Calculated properties

compound  symmetry  system  method  remark  volume [A^3/atom]  lab value
Mg6O5S  #10  -0.75% strain applied along the [010] axis  DFT (PBEsol)  -  11  -
ordered ZnSe0.8Te0.2  #119  -  PET-MAD-S 1.6 (machine-learned potential)  -  24  -
intermetallic AuHg3  #221  -  DFT (PBE)  -  23  -
Hf2W2AlC3 (hafnium tungsten aluminum carbide)  #164  (0001)-plane biaxial strain: +3%  DFT (r2SCAN)  -  14  -
ordered In0.5Ga1.5O3  #146  (0001)-plane biaxial strain: -0.8%  GFN1-xTB (tight binding)  -  11  -
Ge3SSeTe  P3m1  -  DFT (LDA)  -  22  -
Ge2N2O  #9  -  CHGNet 0.3.0 (machine-learned potential)  -  14  Ge2N2O (Cmc21): volume 13.68 Å³/atom (diffraction)
ordered Ga0.5Al0.5P  #160  -  DFT (PBEsol)  -  20  -
ordered W0.5Mo0.5STe  #187  (0001)-plane biaxial strain: +1.6%  DFT (LDA)  -  21  -
NiCu2Al  P2/m  -  DFT (PBE)  -  12  -
L12 ZnPt3  #221  -  MACE-MPA-0 (machine-learned potential)  -  15  volume 14.75 Å³/atom (diffraction)
In2AlNAs2  #156  -  DFT (PBE)  -  23  -
Sn3S5Se  P3m1  -  PBE+D3(BJ)  -  23  -
ordered W0.5Mo0.5S1.25Se0.75  #8  -  GFN1-xTB (tight binding)  -  18  -
intermetallic La3Tl  #221  (001)-plane biaxial strain: +2.4%  CHGNet 0.3.0 (machine-learned potential)  -  33  unstrained La3Tl (Pm-3m): volume 33.75 Å³/atom (diffraction)
intermetallic ScFe5  #191  -  DFT (r2SCAN)  doubtful  14  -